Simulation summary

Within r2SCAN+U, Ca3Fe2Hf2O12Si in I41/acd is found to have a ρ of 5.38 g/cc and a ΔE vs. competing phases of -9 meV/atom.
Within DFT-r2SCAN, B2BaHfO6 in R-3 is found to have a volume of 13.0 Å^3/atom. In the lab, B2BaHfO6 (R3c) shows a volume of 13.00 Å³/atom (295 K, diffraction).